First-principles data

Compound  Space group  Case  Theory  Remark  Result  lab value
413 MAX phase Ti₄AlN₃  -  chlorine incorporated on the nitrogen sublattice (Cl_N) (site 2 of 2), Cl doping level: 16.7%  DFT-PBE  -  theoretical HOMO-LUMO energy gap ΔE_HL 0.000 eV  -
rock-salt LuBi  Fm3̄m  -  WC  doubtful: it includes the strain energy of another functional's geometry  formation enthalpy -0.76 eV atom⁻¹  -
AlCu  R3̄m  -  DFT-PBE  -  theoretical electronic band gap 0.00 eV  AlCu (body-centered orthorhombic): band gap 0 eV (metallic, no gap)
AuCd  R3̄m  -  DFT (LDA)  -  D(E) averaged from about 0.2 eV below to about 0.2 eV above E_F 0.307 states/eV per atom; mean carrier speed at the Fermi energy 11.92 10⁵ m/s  -
HfSn₃S₈  Cm  bismuth incorporated on the tin sublattice (Bi_Sn) (site 3 of 3), 1 out of 6  r2SCAN+D3(BJ)  -  cell length a 24.63 angstrom; cell length b 3.672 angstrom; c lattice constant 6.412 angstrom; average distance from the impurity site to the 6 nearest atoms 2.693 angstrom; atomic volume change ΔΩ/Ω_0 1.540 %  -
zircon-type ThSiO₄  -  -  DFT-HSE06  -  theoretical electronic band gap 6.99 eV  -
Pt₃Te₃SeS₂  R3  -  DFT-PBEsol  -  D(E) averaged from about 0.4 eV below to about 0.4 eV above E_F 0.290 states/eV per atom; excess enthalpy over a mechanical mixture of R3 Pt₃Se₄S₂ and R3 Pt₃Te₄S₂ -4.355 meV per atom  -
Mo2S3Se  C2/m  -  GLLB-SC  -  theoretical electronic band gap 1.11 eV  Mo2S3Se (alloy, P63/mmc): optical gap 1.79 eV (1 layer, photoluminescence)
FeGa3  P42/mnm  (001) surface, 16.4 Å film  DFT-PBE  doubtful  mean nearest-neighbor separation 2.403 angstrom; slab thickness between the outermost nuclei 16.25 angstrom; minimum interatomic distance 2.333 angstrom  -
TiMoS₃Te  P3m1  -  DFT (LDA)  doubtful  D(E) averaged from about 0.4 eV below to about 0.4 eV above E_F 0.478 states/eV per atom  -
SrLa  P-6m2  (11-20) surface, 15.4 Å film  DFT-PBEsol  -  work function Φ 2.60 eV  -
InGa₂AlO₆  Cm  neutral gallium vacancy (V_Ga) (site 2 of 2), 30-atom simulation cell, with respect to the elemental phases  DFT-PBE  -  defect formation energy 8.87 eV  -
BiSbSe₂Te  R3m  2D sheet, layer count 1  r2SCAN+rVV10  -  ionization potential (IP) 5.83 eV  -
SrCaPCl  P4/mmm  -  DFT-HSE06  -  theoretical electronic band gap 0.91 eV  -
3C-SiC  F-43m  (110) surface, 4.6 Å film, hydrogen-capped  DFT-HSE06  -  theoretical direct gap E_g,dir 3.885 eV  bulk SiC (3C, F-43m): smallest direct gap 6.0 eV (298 K)
HfZr2N3  P-3m1  neutral Hf vacancy, 36-atom cell  DFT-PBE  -  D(E) averaged from about 0.4 eV below to about 0.4 eV above E_F 0.281 states/eV per atom  -